According to DFT-PBEsol, orthorhombic Pt2Pd3Ni3 (Pmmm) has a V/N of 13.2 A^3/atom.

According to mBEEF, monoclinic PbCdSn4Te6 (P2/m) (under an applied pressure of 6 GPa) has a V/N of 28.2 A^3/atom.

At the r²SCAN+D3(BJ) level, C6H18N8O6Te2 (P-1) (remark: doubtful: two programs disagree under rVV10) shows a V/N of 9.6 A^3/atom.

At the DFT (LDA) level, HfS2 (R-3m) shows a V/N of 21.0 A^3/atom.

At the DFT (r2SCAN) level, monoclinic Mg6S2Se3Te (Pm) shows a V/N of 26.0 A^3/atom.

According to DFT (r2SCAN), MnCo2Pt9 (P4/mmm) has a V/N of 14.6 A^3/atom.

According to LAK, PdGe (Cmcm) has a V/N of 18.0 A^3/atom. Experiment gives PdGe (Pnma) a volume of 15.75 Å³/atom (diffraction).

According to MACE-MPA-0 (machine-learned potential), monoclinic AgCuSe2 (P21/c) has a V/N of 21.3 A^3/atom.

At the DFT-PBEsol level, B3 HfN shows a V/N of 14.4 A^3/atom. When HfN (Fm-3m) is measured, the volume is 11.53 Å³/atom (diffraction).

According to PET-MAD-S 1.6 (machine-learned potential), trigonal Zn2SnGeW2O12 (P-3) has a V/N of 10.6 A^3/atom.

At the hybrid DFT (HSE06) level, Ba2MgS2Br2 (I4/mmm) (+3.6% biaxial strain in the (001) plane) shows a V/N of 30.8 A^3/atom.

According to DFT-PBEsol, Pt3Co3Al2 (Pmmm) has a V/N of 12.9 A^3/atom.

According to SevenNet-l3i5 (machine-learned potential), Ta2CoAg (Pmm2) has a V/N of 16.1 A^3/atom.

At the DFT-PBEsol level, monoclinic AlAu3O6 (C2/m) (under uniaxial strain of -0.5% in the [010] direction) shows a V/N of 12.4 A^3/atom.

At the EAM (force field) level, Au3Mg4 (I4/mmm) (remark: doubtful: it relaxed to a cell whose proportions differ from the given one's by over 8%) shows a V/N of 19.6 A^3/atom.

According to SevenNet-l3i5 (machine-learned potential), PbZnS2 (P3m1) (at 2 GPa) has a V/N of 25.6 A^3/atom.

At the MACE-MPA-0 (machine-learned potential) level, trigonal ordered Mg0.2Hg0.8S (P3m1) (under uniaxial strain of -2% in the [1-100] direction) shows a V/N of 26.1 A^3/atom.

At the HISS level, LaGa2 (P6/mmm) (+2% uniaxial strain along [1-100]) shows a V/N of 24.1 A^3/atom. In experiments on unstrained LaGa2 (P6/mmm), the volume is 23.71 Å³/atom (diffraction).

According to SevenNet-0 (machine-learned potential), FeCo2Ga3 (P4/mmm) (+2% biaxial strain in the (001) plane) has a V/N of 12.3 A^3/atom.

According to MS-B86bl, tetragonal ordered FeSn0.5Si0.5 (P4/mmm) has a V/N of 12.5 A^3/atom.

At the PET-OMat-S (machine-learned potential) level, orthorhombic ordered W0.5Mo0.5 (Cmm2) (+2% equibiaxial strain in (001)) shows a V/N of 16.4 A^3/atom.

At the DFT (r2SCAN) level, tetragonal K2UO4 (I4/mmm) shows a V/N of 17.8 A^3/atom. Measurements on it find a volume of 17.62 Å³/atom (diffraction).

At the PET-OMat-S (machine-learned potential) level, V7Cu (I4/mmm) shows a V/N of 13.3 A^3/atom.

At the PET-MAD-S 1.6 (machine-learned potential) level, tetragonal CaAgAsS4 (I-4) (I-4 configuration, 100% heteroatomic pairs) (remark: doubtful: it relaxed to a cell whose proportions differ from the given one's by over 8%) shows a V/N of 27.3 A^3/atom.

At the PET-OMat-S (machine-learned potential) level, tetragonal K2LiScBr6 (I4/m) (-0.75% equibiaxial strain in (001)) shows a V/N of 30.5 A^3/atom.

According to DFT (r2SCAN), hexagonal Sr2Ag2PSb (P-6m2) has a V/N of 26.1 A^3/atom.

At the DFT-PBEsol level, tetragonal WOs2Ni (P4/mmm) shows a V/N of 13.5 A^3/atom.

At the DFT-PBEsol level, GaAl3P2Sb2 (Amm2) (-1% uniaxial strain along [001]) shows a V/N of 24.3 A^3/atom.

According to DFT-PBEsol, trigonal HfNbMo2N4 (P-3m1) (P-3m1 configuration, 33% heteroatomic pairs) has a V/N of 10.3 A^3/atom.

At the DFT-PBEsol level, Ag6GeSO8 (I41/amd) shows a V/N of 13.5 A^3/atom. When it is measured, the volume is 14.42 Å³/atom (diffraction).

According to MACE-MPA-0 (machine-learned potential), wurtzite-derived Mg2PN3 (-2.4% equibiaxial strain in (100)) has a V/N of 10.7 A^3/atom. Measurements on unstrained Mg2PN3 (Cmc21) find a volume of 10.87 Å³/atom (diffraction).

At the DFT-PBEsol level, tetragonal V5Cr3 (P4/mmm) (under uniaxial strain of +2% in the [110] direction) shows a V/N of 12.2 A^3/atom.